Simulation summary

With MACE-MPA-0 (machine-learned potential), we obtain for cubic calcium titanate a V/N of 11.8 Å³/atom. In experiments on CaTiO3 (Pnma), the volume is 11.17 Å³/atom (298 K, diffraction).
With PET-OMat-S (machine-learned potential), we obtain for WMo2N3 (P-6m2) (+1% biaxial strain in the (11-20) plane) an E_strained − E_unstrained of 4.776 meV/atom and a half-trace of the in-plane stress tensor (compression negative) of 7.239 GPa.
Calculations on SnCs2Br2I4 (Imm2, no. 44) (uniaxial strain ε = -1.6% along [001]) with HSE06@PBE yield a calculated direct band gap of 1.252 eV. Experimentally, SnCs2Br2I4 (alloy, Fm-3m) has an optical gap of 1.4 eV (film, UV-vis-NIR absorption edge).
With GGA-PBE, we obtain for SnCSe4 (C2/m) a calculated bandgap of 0.00 eV.